First-principles data

According to PBE, RuIrGe (space group P4/nmm) has a V/N of 15.4 Å³ per atom.

At the PBEsol0 level, Li2FeO3 (space group Cmc21) (+1% biaxial strain in the (100) plane) (remark: doubtful: the step to a band edge, which was taken from another method's bands, may not hold here) shows a calculated minimum direct band gap of 3.059 eV.

According to PBEsol, LuLa4Sc3Si4 (space group C2/m) (-1% uniaxial strain along [001]) has a maximum first-shell bond length around scandium of 3.052 Å and an average strain perpendicular to the loading direction of 0.190 %.

At the PBEsol level, TiSn3S8 (space group R-3m) shows a calculated minimum direct band gap of 0.525 eV.

At the PBEsol level, ordered Pt2Ge0.5Si0.5 (space group C2/m) (at 6 gigapascals) shows a DOS within ~0.2 eV of EF of 0.245 states/eV per atom.

According to r2SCAN, Pb2SnHfO6 (space group R3m) (remark: doubtful: it includes the strain energy of another functional's geometry) has an E_f of -2.28 eV per atom.

According to rSCAN, MnFe3 (space group P4/mmm) (+1% biaxial strain in the (110) plane) has a DOS within ~0.2 eV of EF of 0.993 states/eV per atom, a Fermi velocity averaged over the Fermi surface of 3.170 10⁵ m/s, a spin polarisation near the Fermi level of -43.59 % and a largest atomic spin magnetic moment of 3.099 Bohr magnetons.

According to SevenNet-l3i5 (machine-learned potential), beta-LiAl (space group Fd-3m) (remark: without LO-TO splitting) has a highest phonon wavenumber at q = 0 (without LO–TO splitting) of 376 cm-1.

At the r2SCAN level, CaF2-type PtGa2 shows a V/N of 17.4 Å³ per atom. Measurements on it find a volume of 17.21 Å³/atom (diffraction).

According to PBE+D3(BJ), tetragonal BaSnF4 (ε = +3% along [110], all other strain components zero) has a mean nearest-neighbour distance of 2.351 Å, a minimum first-shell distance around F of 2.083 Å and a maximum first-shell bond length around fluorine of 2.651 Å.

At the PBEsol level, La2ScIn9 (space group P-3m1) (biaxially strained by +1% in the (0001) plane) shows a DOS within ~0.4 eV of EF of 0.494 states/eV per atom and a mean in-plane stress σ∥ (positive = tensile) of 1.099 GPa.

According to HSE06, a sheet of GeBi2Te4 (-1% uniaxial strain along a shortest lattice vector) has a calculated E_gap of 1.37 eV.

At the AM05 level, B1 NaI ((111) plane strained biaxially by +1%, remaining dimensions unchanged) shows a hole effective mass mh* harmonically averaged over directions of 0.823 mₑ, an E_strain of 0.142 meV/atom and a mean in-plane stress σ∥ (positive = tensile) of 0.318 GPa.

According to SCAN, ZrTaNb2N4 (space group R-3m) has a DOS within ~0.2 eV of EF of 0.380 states/eV per atom.

At the rSCAN level, a nanosheet of Bi2Sb4Te9 shows an IP of 5.33 eV.

According to PBE, IrRhCo8 (space group P3m1) (biaxially strained by -0.75% in the (0001) plane) has a V/N of 11.7 Å³ per atom.

According to PBE, AuZn2Sn2 (space group Ccc2) (+0.75% uniaxial strain along [010]) has a calculated E_gap of 0.00 eV.

According to LAK, ordered Cd0.25Zn0.75O (space group P3m1) (biaxially strained by -0.75% in the (0001) plane) has a calculated E_gap of 0.72 eV. As measured, Cd0.25Zn0.75O (alloy, P63mc) has a band gap of 2.46 eV (film, near-band-edge luminescence).

According to PBE, ordered Sn0.2Si0.8C (space group P3m1) (remark: without LO-TO splitting) has a highest phonon wavenumber at q = 0 (without LO–TO splitting) of 902 cm-1.

According to AM05, TiO2(B) (space group C2/m) has a calculated E_gap of 2.77 eV. Measurements on it find a band gap of 3.0 eV (TiO2 (B), n-type).

According to SevenNet-l3i5 (machine-learned potential), Al2GaAs3 (space group I-4m2) (biaxially strained by +1% in the (110) plane) has a V/N of 24.0 Å³ per atom.

At the PET-OMAD-S (machine-learned potential) level, ordered Cd0.5Hg0.5Te (space group P-4m2) shows a V/N of 34.4 Å³ per atom.

According to PBEsol, ZrHfO4 (space group P-4m2) has an electron effective mass of 0.80 mₑ.

According to PBEsol, Bi2RuAlO6 (space group Fm-3m) (at 4 gigapascals) has a DOS within ~0.2 eV of EF of 0.430 states/eV per atom and a spin polarisation near the Fermi level of -15.76 %.

At the PBE level, Co5AgCu2 (space group Pm) ((100) plane strained biaxially by +1.6%, remaining dimensions unchanged) shows a total magnetic moment per atom of 1.06 Bohr magnetons per atom.

According to WC, Ta4V2C3N3 (space group P-62m) has a DOS within ~0.4 eV of EF of 0.551 states/eV per atom.

At the SevenNet-l3i5 (machine-learned potential) level, CuGaO2 (space group Cmmm) shows a lowest optical-branch frequency at the BZ center (negative for an imaginary mode) of -78.61 cm-1.

At the SevenNet-l3i5 (machine-learned potential) level, Ta2CrC3 (space group C2/m) shows a polycrystalline shear modulus in the Voigt-Reuss-Hill approximation of 143.9 GPa and a Young's modulus E in the Hill approximation of 370.6 GPa.

According to HSE06@PBE, Y2TaNbO8 (space group P2) (+3% uniaxial strain along [010]) has a calculated E_gap of 5.64 eV.

At the PBE+U level, Cs3CuMnO4 (space group Cmcm) shows a largest atomic spin magnetic moment of 3.800 Bohr magnetons.

At the PBEsol level, Pt5Pd3Si8 (space group Pm) (at 4.5 gigapascals) shows a V/N of 14.4 Å³ per atom.

According to PBEsol, PbZn2PBi (space group P4mm) has a V/N of 25.0 Å³ per atom.